First-principles data

L21 MnNi2Ge
functional: DFT-PBE
lowest optical phonon frequency at Γ (imaginary shown as negative): 131.2 1/cm

Ni3O4 [I41/amd], on the lattice of Mn3O4
functional: DFT-PBEsol
remark: doubtful
average nearest-neighbor distance: 1.946 Å
mean bond length between the Ni site and its 4 nearest neighbours: 1.959 Å

mercury (Hg) [P6/mmm, no. 191]
functional: DFT-PBE
electronic DOS in a window of about ±0.4 eV centered on the Fermi energy: 0.181 states/eV per atom

Pb2TiSnO6 [P4/mmm, no. 123]
functional: DFT-PBEsol
formation energy: -1.93 eV per atom

cinnabar-type mercury selenide
functional: r²SCAN+rVV10
bulk elastic modulus: 26 GPa
lab value: HgSe (F-43m): bulk modulus = 53.8 GPa

Al4PAs2Sb [Pmm2, no. 25], under uniaxial strain of +0.8% in the [100] direction
functional: LDA (VWN)
calculated energy gap: 0.67 eV

LaIrSi3 [I4mm, no. 107]
functional: DFT-PBEsol
c-axis resistivity scaling figure of merit (ρ_0λ): 19.09 10⁻¹⁶ Ω m²

CaCdCo4O8 [F-43m, no. 216], +2% (001) biaxial strain
functional: DFT-PBE
atomic volume: 10.9 Å³/atom

CuNbO3 [R3c]
functional: DFT-PBEsol
calculated energy gap: 0.53 eV
lab value: CuNbO3 (C2/m): band gap = 2.0 eV

zincblende gallium arsenide, [110]–[001] shear strain: +2.25%
functional: DFT-PBEsol
remark: without LO-TO splitting
highest phonon wavenumber at q = 0 (without LO–TO splitting): 270 1/cm
lab value: unstrained GaAs (F-43m): highest zone-centre phonon = 269 cm⁻¹ (far-infrared ellipsometry)

SnGeSb4Te8 [R-3m, no. 166]
functional: rVV10
cell length a: 4.399 Å
length of lattice vector c: 83.45 Å
mass per unit volume: 6.052 g/cm3
average nearest-neighbor distance: 3.088 Å
minimum distance from Te to its nearest neighbors: 3.055 Å
longest Te–neighbour distance in the first coordination sphere: 3.252 Å

MgZnO2 [R3m], +2.4% uniaxial strain along [11-20]
functional: PET-OMat-S (machine-learned potential)
atomic volume: 12.4 Å³/atom

KLiTaNbO6 [R3]
functional: HSE06@PBE
calculated minimum direct band gap: 4.690 eV

PbAs2S4 [Pnma, no. 62], -0.75% (010) biaxial strain
functional: PBEsol0
calculated energy gap: 1.96 eV

TaNiGeSi [Pmn2_1, no. 31]
functional: DFT-PBEsol
electronic DOS in a window of about ±0.2 eV centered on the Fermi energy: 0.671 states/eV per atom

LiCuO [Cmcm, no. 63]
functional: PBE0
calculated minimum direct band gap: 3.322 eV

ordered Hf0.25Ti0.75O2 [P2/m, no. 10]
functional: DFT-PBEsol
harmonic mean of the directional hole effective masses: 2.192 m₀

ScV2N2Cl [P-6m2, no. 187]
functional: PET-MAD-S 1.6 (machine-learned potential)
atomic volume: 12.2 Å³/atom

WMoS2Se2 [P-6m2, no. 187]
functional: PET-OMat-S+D3(BJ) (machine-learned potential)
remark: without LO-TO splitting
highest phonon wavenumber at q = 0 (without LO–TO splitting): 420 1/cm

MgCdSn2O4 [P4mm, no. 99]
functional: rev-vdW-DF2
remark: doubtful
harmonic mean of the directional hole effective masses: 1.953 m₀

BiAlO3 [R3m, no. 160], +1% (0001) biaxial strain
functional: DFT-PBEsol
atomic volume: 11.3 Å³/atom

CaMgGe [F-43m, no. 216]
functional: SevenNet-l3i5 (machine-learned potential)
bulk elastic modulus: 48 GPa

Ba2ZrPbO6 [I4/m]
functional: DFT-PBEsol
lowest optical phonon frequency at Γ (imaginary shown as negative): 16.55 1/cm
orientationally averaged electronic relative permittivity ε_r,∞: 5.288
long-wavelength refractive index n_∞ averaged over polarisation directions: 2.300
double refraction (n_e − n_o): 0.025

LiScNb2O6 [P4/mmm]
functional: MS2
calculated energy gap: 0.00 eV

ScAl2BN4 [Pm, no. 6]
functional: DFT-PBE
harmonic mean of the directional hole effective masses: 2.422 m₀

fcc iridium [Fm-3m, no. 225]
functional: DFT (LDA)
mass per unit volume: 22.82 g/cm3
cell length a: 3.825 Å
lab value: density = 22.56 g/cm³ (at STP), a = 3.839 Å (293 K)

L10 FeNi, +2% (001) biaxial strain
functional: EAM (force field)
atomic volume: 10.4 Å³/atom
lab value: unstrained FeNi (P4/mmm): volume = 11.49 Å³/atom (diffraction)

ZrSi2N4 [Pm, no. 6], under uniaxial strain of -3.6% in the [010] direction
functional: DFT-PBE
longest Zr–neighbour distance in the first coordination sphere: 2.127 Å
mean transverse normal strain: 0.659 %

Cs2LiSbI6 [Fm-3m, no. 225], under an applied pressure of 1.5 GPa
functional: DFT-r2SCAN
atomic volume: 40.0 Å³/atom

AuAsSn2O6 [Pmm2, no. 25]
functional: PBE0@PBE
calculated energy gap: 2.00 eV

zirconium nitride bromide (ZrNBr), freestanding sheet, -1% in-plane biaxial strain
functional: HSE06@PBE
valence band maximum below the vacuum level: 6.92 eV

LuSbP [C2, no. 5], same cell size and shape as LuSbAs
functional: vdW-DF-cx
electronic DOS in a window of about ±0.4 eV centered on the Fermi energy: 0.287 states/eV per atom